{"compound": "orthorhombic PbTiO3", "space_group": "Amm2", "method": "PBE", "V/N [A^3/atom]": 13.0, "experiment": "PbTiO3 (P4mm): volume 12.63 Å³/atom (diffraction)"}
{"compound": "tetragonal ordered In0.5Al0.5P", "space_group": "P-4m2", "system": "+1% biaxial strain in the (001) plane", "method": "PBE", "cell parameter a [Å]": 4.084, "length of lattice vector c [Å]": 5.671, "density [g/cm³]": 3.576, "mean nearest-neighbor separation [Å]": 2.451, "minimum first-shell coordination distance d_min of P [Å]": 2.413, "distance from P to its farthest first-shell neighbor [Å]": 2.564}
{"compound": "tetragonal PbCdGeS4", "space_group": "I-4", "method": "GLLB-SC", "direction-averaged hole mass mh (harmonic mean) [mₑ]": 0.981}
{"compound": "tetragonal Au4NI", "space_group": "I-4m2", "method": "r²SCAN", "V/N [A^3/atom]": 20.0}